Calculated properties

Within HSE06, Ru₃YbB₂ (P6/mmm) (remark: 4f levels left out) is found to have a computed band gap of 0.00 eV.

Within BEEF-vdW, SnSb₄Se₇ (P3̄m1) is found to have a volume of 29.6 Å3/atom.

Within HSE06, BaSr3O3 (Imm2) (-0.5% biaxial strain in the (001) plane) is found to have a computed lowest direct bandgap of 0.672 eV.

ZnRu₃Hf₄ (P4/mmm) was studied in HSE06, where its computed band gap equals 0.00 eV.

Within HSE06, CoGe (P6₃/mmc) (initial structure: P63/mmc) is found to have a density of states within about 0.2 eV of the Fermi energy of 0.309 states/eV per atom and a ⟨vF⟩ of 7.831 10⁵ m/s.

Within PET-MAD-S 1.6 (machine-learned potential), MoTi₂ZrN₄ (R3m) (-1% (0001) biaxial strain) is found to have an E_strained − E_unstrained of 1.894 meV atom⁻¹ and an average in-plane stress (tensile positive) of -3.019 GPa.

Within r2SCAN, SnPb₃S₄ (P1̄) (ordered C2/m structure with 42% unlike-atom pairs) is found to have a volume of 26.2 Å3/atom.

Pb₃Ge₃S₂Se₄ (P3̄m1) was studied in PBEsol, where its volume equals 23.8 Å3/atom.

Within HSE06, Y₂LaO₄ (Cmcm) is found to have a computed band gap of 0.00 eV.

Within PBEsol, IrSr₃O₆ (Fm3̄m) (remark: doubtful) is found to have a volume of 15.0 Å3/atom.

VTi₅C₆ (C2/m) (using the Hf₅VC₆ cell parameters) was studied in PBEsol, where its computed band gap equals 0.00 eV.

Within LDA, Al₂Ni₄ZrSc (P6̄m2) is found to have a density of states within about 0.2 eV of the Fermi energy of 0.752 states/eV per atom.

Cd₃N (P6̄m2) was studied in HLE17, where its density of states within about 0.2 eV of the Fermi energy equals 0.529 states/eV per atom and its ⟨vF⟩ equals 4.932 10⁵ m/s.

BiCsH (C2/m) was studied in r2SCAN (remark: doubtful: the gap is so narrow that the bands may be inverted), where its average electron effective mass equals 0.41 m_e.

Cd₂BeTe₂Se (Cm) was studied in r2SCAN, where its hole eff. mass (directional harmonic avg.) equals 0.293 m_e.

ordered Ga₀.₅Al₀.₅Sb (Cm) was studied in r2SCAN, where its formation energy per atom equals -0.23 eV atom⁻¹.

La4GePTe2 (Imma) (Imma order with 62% unlike pairs) was studied in PBEsol, where its density of states within about 0.4 eV of the Fermi energy equals 0.398 states/eV per atom, its polycrystalline shear modulus in the Voigt-Reuss-Hill approximation equals 34.54 GPa, its polycrystalline Young's modulus (Hill) equals 88.11 GPa, its maximum zone-centre vibrational frequency of the computational cell equals 239.0 cm^-1, its relative energy vs. P2/m ordering equals 24.24 meV atom⁻¹ and its νH equals 0.276.

Nb4P5 (I4/m) was studied in GAM, where its volume equals 15.9 Å3/atom.

Within PET-OMAD-S (machine-learned potential), MoS₃ (P6₃) is found to have a volume of 19.3 Å3/atom.

wurtzite InSb (under +1.12% shear between [112̄0] and [0001]) was studied in HSE06, where its computed lowest direct bandgap equals 0.330 eV. Measurements on unstrained InSb (sphalerite, F-43m) find a band gap of 0.17 eV (300 K, direct).

Within PBEsol, Au₅Co₂Si (Pbam) is found to have a density of states within about 0.4 eV of the Fermi energy of 0.705 states/eV per atom, an electron spin polarization in an energy window around EF of -47.99 % and a largest on-site spin moment of 0.969 μ_B.

Within LAK, TiW2Mn (P4/nmm) (+2.4% biaxial strain in the (001) plane) is found to have a density of states within about 0.2 eV of the Fermi energy of 0.528 states/eV per atom, an E_strained − E_unstrained of 23.77 meV atom⁻¹ and an average in-plane stress (tensile positive) of 10.24 GPa.

FeMo₃ (Pm3̄n) was studied in HISS, where its computed band gap equals 0.00 eV.

SnTa₂ (I4/mmm) was studied in r2SCAN+SOC, where its density of states within about 0.2 eV of the Fermi energy equals 0.390 states/eV per atom and its ⟨vF⟩ equals 5.108 10⁵ m/s.

scheelite-type VLuO₄ (I4₁/a) (ε_[110] = +1%, uniaxial) was studied in r2SCAN, where its median photon energy of the optical transitions equals 6.844 eV, its E_strained − E_unstrained equals 0.532 meV atom⁻¹ and its σ (uniaxial, tension positive) equals 1.764 GPa.

α-Pd₃Nb (8 GPa) was studied in TPSS, where its volume equals 14.8 Å3/atom. In experiments on Pd3Nb (I4/mmm) at ambient pressure, the volume is 14.90 Å³/atom (diffraction).

Within HSE06, CaSiCl₆ (Fm3̄m) is found to have a volume of 30.3 Å3/atom.

Zn₄Cd₂SeTe₅ (P3m1) was studied in Stillinger-Weber (force field), where its elastic constant C44 equals 20.43 GPa, its νH equals 0.315, its aggregate compressional wave velocity VP equals 3.737 km s⁻¹, its speed of sound (shear waves, polycrystal) equals 1.941 km s⁻¹ and its elastic Debye temperature θD equals 210.3 K.

ordered Sn₀.₄Ge₀.₆Se₀.₄Te₀.₆ (Imm2) was studied in PBEsol, where its formation energy per atom equals -0.20 eV atom⁻¹.

Within vdW-DF3-opt2, CuTiSc₂ (P4/mmm) (ε_[001] = -0.5%, uniaxial) is found to have a density of states within about 0.2 eV of the Fermi energy of 1.114 states/eV per atom, a ⟨vF⟩ of 2.509 10⁵ m/s, an E_strained − E_unstrained of 0.060 meV atom⁻¹ and a σ (uniaxial, tension positive) of -0.289 GPa.

ordered W₃Te₀.₅S₁.₅ (Amm2) was studied in GFN1-xTB (tight binding), where its volume equals 16.6 Å3/atom.

ordered ScHf₀.₅Zr₀.₅Rh₆ (I4/mmm) was studied in PET-OMat-S (machine-learned potential), where its formation energy per atom equals -0.66 eV atom⁻¹.